1. cubic SrN2O6 (Pa-3): HSE06+D3 formation energy -1.15 eV atom⁻¹ [measured: formation enthalpy -978.2 kJ/mol (298 K)]
2. tetragonal La5Si3 (I4/mcm): AM05 cell volume per atom 26.6 A^3/atom [measured: volume 28.05 Å³/atom (diffraction)]
3. tetragonal Li2B4O7 (I4_1cd): r²SCAN+D4 bulk modulus K 43 GPa
4. wolframite-type WMgO4: r²SCAN0 static k value 12.7 [measured: static permittivity 18 (298 K, eps11 component, 5-500 kHz)]
5. orthorhombic ZnBaOS (Cmcm), geometry optimized with r2SCAN: QSGW theoretical minimum direct energy gap 5.04 eV
6. NaAlGe (P4/nmm): revPBE theoretical band gap 0.00 eV
7. wurtzite BeO (P6_3mc): LDA (remark: the highest polar mode's) long-wavelength transverse optical (TO) phonon frequency 758 1/cm [measured: zone-centre TO phonon 684 cm⁻¹ (wurtzite, single crystal, A1)]
8. orthorhombic NiYSi3 (Cmmm): r²SCANh Θ_D 590 K [measured: Debye temperature 466 K (orthorhombic Cmmm, single crystal, calorimetric, thermal relaxation calorimetry)]
9. cubic Sn3Ce (Pm-3m): BEEF-vdW local spin moment on Ce 1.00 μB
10. anglesite (PbSO4) (Pnma): vdW-DF2 formation energy -1.49 eV atom⁻¹ [measured: formation enthalpy -920 kJ/mol (orthorhombic)]
11. filled skutterudite Ru4CeP12: LDA local spin moment on Ce 0.00 μB
12. cubic Eu (Im-3m): PBE+D3 (remark: in its own antiferromagnetic order) net spin moment 0.00 Bohr magnetons per atom
13. cubic Ti2Yb2O7 (Fd-3m): r2SCAN cohesive energy 6.47 eV atom⁻¹
14. HfGeO4 (I41/a): LAK formation energy -2.85 eV atom⁻¹
15. orthorhombic HgBaSe2 (Pmc2_1): rVV10 formation energy -1.16 eV atom⁻¹
16. tetragonal Ga3Co (P4_2/mnm): B3LYP local spin moment on Co 0.00 μB